Calculated properties

Experiment gives Ta2C (P-3m1) a volume of 13.77 Å³/atom (293 K, diffraction). With DFT (PBEsol), we obtain for alpha-tantalum hemicarbide (space group P-3m1, #164) a volume of 14 Å³/atom.
Calculations on N6 Nb1 W2 Zr3 (space group Cm, #8) with r2SCAN meta-GGA yield a volume of 11 Å³/atom.
Experimentally, WP2 (C2/m) has a volume of 14.60 Å³/atom (diffraction). Calculations on monoclinic tungsten diphosphide with MACE-MPA-0 (machine-learned potential) yield a volume of 15 Å³/atom.
Calculations on In1 Pt1 Sn1 (space group Pmmn, #59) with DFT (PBEsol) yield a volume of 22 Å³/atom.